Simulation summary

formula  space group  case  observed  functional  result
RbNaSnF6  Pbcn, #60  -  -  r²SCAN+rVV10  density 4.04 g/cm3; formation energy with respect to competing phases 5 meV atom⁻¹; E_coh 4.20 eV/atom
ScTaO4  Cmmm, #65  -  -  GGA-PBEsol  density 6.81 g/cm3
TlAcTe2  R-3m, #166  gap: HSE06, wavelength: 589, thickness: 500  -  HSE06, changed by as much as spin-orbit coupling changes PBE's  calculated SOC-corrected band gap 1.60 eV
alpha-NaSbS2  -  -  NaSbS2 (P-1): volume 23.95 Å³/atom (diffraction)  r²SCAN+rVV10  average volume per atom 23.6 Å^3/atom